With M05-2X, we obtain for Te2Se in R3m (+1.2% equibiaxial strain in (0001)) a calculated band gap of 2.45 eV.

With HSE06, we obtain for La2Zn5Al3 in P-4m2 (at a pressure of 4.5 GPa) a calculated band gap of 0.00 eV.

Calculations on Hg2MgZnSe4 in Fmm2 with TPSSh yield a calculated band gap of 1.07 eV.

Calculations on In3VO7 in R3m (-2% equibiaxial strain in (0001)) with HSE06 yield a calculated band gap of 4.34 eV.

With HSE06, we obtain for Pb2NiWO6 in C2/m a calculated band gap of 3.33 eV.

Calculations on Hf5Hg4Al in P4/mmm with r2SCAN yield a calculated band gap of 0.00 eV.

With HSE06, we obtain for RuInS4 in P21/c a calculated band gap of 0.00 eV.

With LDA, we obtain for Cu2CdHfSe4 in Fmm2 a calculated band gap of 0.83 eV.

With PBEsol+DMFT, we obtain for WMo3S4Se2Te2 in P3m1 a calculated band gap of 0.00 eV.

With r2SCAN, we obtain for Zr2Mn3Ga in R-3m (at a pressure of 5 GPa) a calculated band gap of 0.00 eV.

Calculations on 2H-SrNiO3 (+1.6% equibiaxial strain in (11-20)) with HSE06 yield a calculated band gap of 3.10 eV.

With r2SCAN, we obtain for Ag2HgGeS4 in I-42m a calculated band gap of 0.52 eV.

Calculations on Mg5HgSTe5 in Pmm2 (lattice fixed to that of Cd5HgSTe5) with PBEsol yield a calculated band gap of 1.19 eV.

With SOGGA, we obtain for Cs2HfF4Br2 in C2/m (+3% equibiaxial strain in (001)) a calculated band gap of 4.89 eV.

Calculations on Sr2PbO4 in P21/c (on the lattice of Sr2GeO4) with M08-SO yield a calculated band gap of 6.13 eV. As measured, Sr2PbO4 (Pbam) has an optical gap of 1.75 eV (roughly, at room temperature, by diffuse reflectance, on a powder).

With PBEsol, we obtain for SnPb3 in Pmmn (lattice fixed to that of GePb3) a calculated band gap of 0.00 eV.

Calculations on TiRhPtCu in Pmmm (at a pressure of 6 GPa) with HSE12s yield a calculated band gap of 0.00 eV.

With vdW-DF-C09, we obtain for Mg4Sc5Ni in P4/mmm (-1% uniaxial deformation along [001]) a calculated band gap of 0.00 eV.

With GW (G₀W₀@r2SCAN), we obtain for C34H44 in P-1 a calculated band gap of 3.33 eV.

With PBEsol, we obtain for CuIn4AlTe8 in P-42m (lattice fixed to that of CuGa4AlTe8) a calculated band gap of 0.00 eV.

Calculations on Zr2N2Te in P63/mmc with HSE06 yield a calculated band gap of 0.00 eV.

Calculations on Rb2Pb3Te5 in C2/m (lattice fixed to that of Rb2Ge3Te5) with HISS yield a calculated band gap of 0.54 eV.

Calculations on C6H10O6 in C2 (at a pressure of 6 GPa) with r2SCAN yield a calculated band gap of 4.42 eV.

With HSE06, we obtain for Cr4AgZnO8 in F-43m a calculated band gap of 0.00 eV.